Formula  Symmetry  Functional  Cell volume per atom [Å^3/atom]  expt.
rubidium sodium copper oxide RbNa2CuO2  I4/mmm  PET-MAD-S 1.6+D3(BJ) (machine-learned potential)  16.5  -
rock-salt SnSe  Fm-3m  AM05  27.2  volume 27.27 Å³/atom (diffraction)